First-principles data

[MACE-MPA-0 (machine-learned potential)] Li2Ag (R3m): cell volume per atom = 17.8 Å3/atom
[PET-MAD-S 1.6+D3(BJ) (machine-learned potential)] Bi4Sb4Se6Te5S (Pm, no. 6): cell volume per atom = 30.1 Å3/atom
[PET-OMat-S (machine-learned potential)] wurtzite CdS (P63mc): cell volume per atom = 26.2 Å3/atom [experiment: volume 25.12 Å³/atom (diffraction)]
[PBE] In4Ga4AsP7 (Pm, no. 6): cell volume per atom = 23.9 Å3/atom